Simulation summary

compound & space group & measured & theory & remark & result \\
\hline
La$_{3}$Re$_{2}$O$_{10}$ & C2/m, No. 12 & - & r²SCAN & with most of the surface rearranged & particle elongation (Gibbs–Wulff construction) 1.17; degree of flatness of the equilibrium particle shape 1.364; fractional area of the dominant set of symmetry-equivalent faces on the Wulff polyhedron 38 %; Wulff-averaged surface energy 0.79 J/m^2; formation energy E$_{f}$ of 5 nm NPs -2.769 eV per atom; sphericity of the Wulff shape 0.91 \\
Na4Sc3InSi8O24 & P2 & - & r²SCAN & - & density ρ 3.44 g/cc; energy relative to competing phases 1 meV per atom; atomization energy per atom 6.14 eV per atom \\
(110)-oriented LiSr$_{2}$Ga$_{7}$ surface & C222, No. 21 & - & r²SCAN & - & surface energy σ 0.79 J/m^2 \\
(110)-oriented LiTl surface & Pm$\bar{3}$m, No. 221 & - & r²SCAN & - & electron work function 3.56 eV \\
AgZnGaSe$_{3}$ & Cm, No. 8 & - & HSE & - & computed min. direct gap 1.18 eV \\
Mg$_{2}$Ge$_{3}$O$_{8}$ & C2/m, No. 12 & - & the study of doping limits (r²SCAN, against HSE06's band edges) & - & E$_{C}$ − E$_{F}$ at the n-type doping limit 0.81 eV; E$_{F}$ − E$_{V}$ at the p-type doping limit 1.72 eV \\
Ac4Ir2Cl & R-3m & - & r²SCAN+D4 & - & G-modulus 16 GPa; Young's modulus E 43 GPa \\
BiMg$_{2}$O$_{2}$(AsO$_{4}$) & Cmcm, No. 63 & - & G₀W₀@r²SCAN (with r²SCAN's spin-orbit coupling added) & - & computed E$_{g}$^dir (G0W0+SOC) 5.41 eV; computed difference between the direct and fundamental band gaps (G0W0+SOC) 0.00 eV \\
HfGe$_{2}$O$_{6}$ & P4$_{2}$/mnm, No. 136 & - & HSE & - & electron complexity factor (HSE06) 1; HSE06 conduction-band effective mass in the light-mass direction 0.35 m_0; m$_{e}$* (HSE06, heaviest direction) 0.39 m_0; smallest HSE06-calculated vertical energy difference between the electron band and the next band near the CB edge 0.39 eV; assured N$_{v}$*K* for electrons (HSE06) 1; assured electron density-of-states effective mass (HSE06) 0.37 m_0 \\
Ti$_{2}$Zn$_{2}$In & P4/m, No. 83 & - & r²SCAN+rVV10 & - & bulk modulus B$_{0}$ 104 GPa \\
Sb$_{2}$Te$_{3}$ & P$\bar{3}$m1, No. 164 & Sb2Te3 (R-3m): volume = 31.97 Å³/atom (302 K, diffraction) & r²SCAN+rVV10 & - & mean atomic volume 33.4 Å^3/atom \\
Mg$_{2}$Ga$_{2}$Se$_{2}$S$_{3}$ & P$\bar{3}$m1, No. 164 & - & HSE06+D3 & - & E$_{f}$ -1.18 eV per atom \\